Calculated properties

Calculations on F6KRbSi [No. 186] with r2SCAN meta-GGA yield a computed electronic band gap of 8.48 eV.

Calculations on LuCrB4 [Cmmm] (no spin) with r2SCAN meta-GGA yield a modulus of rigidity of 220 GPa and a modulus of elasticity in tension of 498 GPa.

With HSE06 hybrid DFT, we obtain for BiCuO8W2 [No. 2] a ΔHf of -1.72 eV per atom.

With HSE06 hybrid DFT, we obtain for GaLiPdTi [No. 216] a computed smallest direct band-gap energy Eg,dir of 1.70 eV.

With HSE06 hybrid DFT, we obtain for F5PdRb2 [No. 123] a net spin moment of 0.00 μB/atom.

Calculations on CuH4Mn2O10Ti2 [No. 14] with PBE0 yield a computed electronic band gap of 4.18 eV.

With GGA-PBE, we obtain for AuNaSn [No. 62] a mass density of 7.73 g/cm³, an energy above the convex hull of competing phases of -60 meV/atom, a cohesive energy per atom of 2.80 eV per atom and a DOS at the Fermi level of 0.26 per eV per atom.

With r2SCAN+rVV10, we obtain for PX-phase O3PbTi a net spin moment of 0.00 μB/atom.

Calculations on AgCuLu2Te4 [No. 160] with HSE06 hybrid DFT yield a computed electronic band gap of 1.25 eV.

When As2EuRu2 (I4/mmm) is measured, the saturation moment per atom is 1.352 μB (polycrystal, 2 K, SQUID magnetometry in 10 kOe). Calculations on As2EuRu2 [No. 139] with r2SCAN meta-GGA yield a net spin moment of 1.38 μB/atom.

With r2SCAN meta-GGA, we obtain for AsPtS [No. 198] an atomic volume of 17.9 Å3/atom.

Calculations on MoOCl4 [P-1] with r2SCAN+D4 yield a computed electronic band gap of 1.57 eV.

Calculations on Al2Ni [No. 189] with r2SCAN meta-GGA yield an incompressibility of 141 GPa.

With r2SCAN+U, we obtain for CoLiMnO4 [No. 74] (element: Li) a mean Li–host binding energy of 5.10 eV, an average open-circuit voltage (OCV) for full lithium removal of 5.10 V, a volume expansion on Li insertion, relative to the empty host of 2.5 %, an energy above the convex hull of competing phases for the host emptied of all lithium of 152 meV/atom and an average voltage for complete lithium deintercalation of 5.10 V.

Calculations on Cl3H3O [No. 12] with r2SCAN+D4 yield a mass density of 1.59 g/cm³ and an energy above the convex hull of competing phases of 26 meV/atom.

With HSE06+D3, we obtain for F2OV [No. 99] a net spin moment of 0.00 μB/atom.